First-principles data

r2SCAN + SOC predicts that lanthanum vanadium trioxide (LaVO3) in #74 has an orbital moment μ_L of V for spins parallel to the a axis of -0.031 Bohr magnetons and an orbital contribution to the V magnetic moment with spins oriented along the c axis of -0.029 Bohr magnetons.
r²SCAN gives KCuPdO2 in #74 a conduction-band density-of-states effective mass of 7.7 m₀, an effective DOS N_c (T = 300 K) of 5.4e+20 cm^-3, a spacing of the two lowest CBs of 0.00 eV, a hole effective mass m_h* of 1.4 m₀, a density-of-states mass m_d* for holes of 1.8 m₀ and an effective DOS N_v (T = 300 K) of 5.9e+19 cm^-3.
r²SCAN predicts that Rb2Ni3Se4 in Fddd has an a-axis hole effective mass of 1.1 m₀ and a hole mass along the b-axis of 1.1 m₀.
r2SCAN+rVV10 predicts that CsZrPS5 in #2 has a P–S nearest-neighbor distance of 1.97 Å, a Zr–S nearest-neighbor distance of 2.45 Å and a Cs–S nearest-neighbor distance of 3.49 Å.
r²SCAN predicts that Li2MnSiSe4 in Pmn21 has a Si–Se nearest-neighbor distance of 2.27 Å, a Li–Se nearest-neighbor distance of 2.51 Å and a Mn–Se nearest-neighbor distance of 2.52 Å.
r²SCAN predicts that NdCo2B2 in #14 has a cell volume per atom of 12.5 Å^3/atom. As measured, NdCo2B2 (P-1) has a volume of 12.69 Å³/atom (300 K, diffraction).
HSE predicts that Ra2NiWO6 in #225 has a largest absolute integrated magnetization in any Ni atomic sphere of 1.76 Bohr magnetons.
r²SCAN gives manganese diphosphide (MnP2) in #58 a manganese 3d occupation number per atom of 5.9, a mean energy of the filled manganese 3d states measured from the Fermi level of -2.28 eV, a phosphorus 3p occupation number per atom of 3.5 and a mean energy of the filled phosphorus 3p states measured from the Fermi level of -4.06 eV.
r2SCAN+rVV10 gives Cs6K3AlSb4 in P63/mmc a cell volume per atom of 42.5 Å^3/atom. When it is measured, the volume is 43.50 Å³/atom (diffraction).
r2SCAN+rVV10 gives IrTeSe4 in #12 a ħω_p of 3.31 eV, a root-mean-square Fermi velocity of 5.22 ×10⁵ m/s, a λ × ρ_0 of 24.1 ×10⁻¹⁶ Ω m², a plasma frequency along the direction where it is lowest of 3.03 eV, a largest intraband plasma frequency of 3.79 eV and a resistivity–mean free path product along the best axis of 18.5 ×10⁻¹⁶ Ω m².
r²SCAN gives the 99Ru Mössbauer spectrum of Ti2Ru in Cmcm a δ(Ru) relative to metallic Ru of 0.09 mm/s, a Mössbauer quadrupole coupling of ruthenium of -0.18 mm/s, a principal component of the electric field gradient at the ruthenium site of -2.29 ×10²¹ V/m² and an EFG asymmetry (Ru) of 0.41.
r2SCAN+rVV10 shifted to the HSE06 gap gives chalcopyrite CdSnP2 in I-42d a n_o(589 nm) of 3.69 and a refractive index at 589 nm for light polarized along c of 3.72. In experiments on it, the refractive index is 3.1 (chalcopyrite, at 1600 nm, in the basal plane) and the refractive index is 3.1 (chalcopyrite, at 1600 nm).
r²SCAN predicts that Zr3NiIr2InGa2 in Amm2 has a C44 of 78.1 GPa, a C55 of 93.0 GPa and a C66 of 100 GPa.
r2SCAN+U gives perovskite gadolinium manganite a hole mass along the b-axis of 2.0 m₀, an a-axis hole effective mass of 2.6 m₀ and a c-axis hole effective mass of 4.4 m₀.
r²SCAN gives SrY3 in P-6m2 a L* of 80, an a* of -2, a b* coordinate in CIELAB colour space of -1 and a CIELAB chroma of 2.
r2SCAN+rVV10 shifted to the HSE06 gap gives C12H8O3 in #2 a long-wavelength index of refraction of 1.88, an electronic dielectric constant of 3.55, an index of refraction at 589 nm of 1.97, a Δn (long-wavelength limit) of 0.613, a birefringence Δn at 589 nm of 0.745 and a V-number of 12.
r²SCAN predicts that CuAuAl2S4 in I-42m has a cell volume per atom of 19.5 Å^3/atom.
r²SCAN predicts that Y2Ti4Al3C3 in C2/c has a DOS(E_F) of 0.38 per eV per atom.
r²SCAN gives Rb2LiSbF6 in Fm-3m a calculated smallest direct band-gap energy E_g,dir of 4.93 eV and a calculated band gap with SOC of 4.22 eV.
r2SCAN+rVV10 predicts that BaMgBiI in #166 has a heat of formation of -1.24 eV per atom.
r²SCAN gives ZrCo6Ge6 in #71 a germanium 4p occupation number per atom of 2.9 and a mean energy of the filled germanium 4p states measured from the Fermi level of -4.30 eV.
r2SCAN+U shifted to the HSE06 gap gives Cs2TlMoF6 in Fm-3m a photon energy at which the direct absorption coefficient reaches 10 μm⁻¹ of 5.59 eV, an α_direct at λ = 589 nm of 0.00 per μm and an ideal solar cell efficiency for a 0.5 μm thick absorber with direct absorption only of 0.0 %.
r2SCAN+rVV10 gives Cs3GaU3S8 in #166 a conduction-band density-of-states effective mass of 12 m₀, an effective DOS N_c (T = 300 K) of 1.1e+21 cm^-3, a CB1–CB2 separation within the CBM spin channel of 0.00 eV, an energy offset to the CBM of the other spin channel of 0.86 eV, a hole effective mass m_h* of 1.5 m₀ and a density-of-states mass m_d* for holes of 3.5 m₀.
r2SCAN shifted to the HSE06 gap predicts that LiAsSeS in #6 has a calculated excess of the optical onset over the energy gap of 0.03 eV, a photon energy at which the direct absorption coefficient reaches 10 μm⁻¹ of 0.88 eV, an α_direct at λ = 589 nm of 53 per μm and an ideal solar cell efficiency for a 0.5 μm thick absorber with direct absorption only of 15.6 %.